Simulation summary

According to DFT-r2SCAN, the (100) tetragonal double perovskite Sr2GaSbO6 surface (5.5-Å-thick slab) has a surface formation energy of 1.1 J/m².

At the DFT-PBE level, an O_N center (site 3 of 4) in Ti4VCN4 (No. 160) (25% O-doped) shows a lattice parameter a of 3.013 angstrom, a lattice parameter c of 37.13 angstrom, a mean dopant-site bond length (CN = 6) of 2.224 angstrom and a relative change in volume per atom of 2.152 %.

At the DFT-PBEsol level, InGaAlAs3 (No. 44) shows a K0 of 66 GPa.

According to PET-OMat-S+D3(BJ) (machine-learned potential), an ultrathin sheet of ScSbSe2Te (No. 160) (1-layer slab) has a cleavage energy Ecl of 0.5 J/m².

According to DFT-PBEsol, a Zr_Hf center (next to 6 C) in Hf2CN (No. 166) (-0.5% biaxial strain in the (0001) plane (cubic {111}), 25% Zr substitution) has a near-Fermi-level density of states (DOS, window half-width ≈ 0.4 eV) of 0.241 states/eV per atom.

According to HSE06@PBE, LiBiSeTe (No. 31) has a computed Eg of 1.2 eV.

At the DFT-PBE level, a neutral F vacancy (site 3 of 4) in a sheet of BaPbSn2F8 (24-atom cell) (remark: doubtful) shows an electron affinity χ of 2.8 eV.

At the DFT-PBEsol level, the (11-20) TiN surface (No. 187) (5.7-Å-thick slab) shows a surface formation energy of 2.6 J/m².

At the DFT-PBE level, Ga substituting for Si in SnSiGe2 (P-4m2) (12.5% Ga) shows a lattice parameter a of 4.167 angstrom, a lattice parameter c of 5.952 angstrom, a mean dopant-site bond length (CN = 4) of 2.518 angstrom and a relative change in volume per atom of 0.514 %.

At the DFT-PBEsol level, the (11-20) Zn2SSe surface (No. 160) (5.8-Å-thick slab) shows an electron affinity χ of 3.7 eV.

According to DFT-PBEsol, the (110) AuInSn2 surface (No. 123) (9.7-Å-thick slab) (remark: doubtful) has a near-Fermi-level density of states (DOS, window half-width ≈ 0.2 eV) of 0.454 states/eV per atom.

At the SevenNet-l3i5 (machine-learned potential) level, zincblende InSb (No. 216) shows an atomic volume of 37 Å3/atom. When it is measured, the volume is 34.12 Å³/atom (diffraction).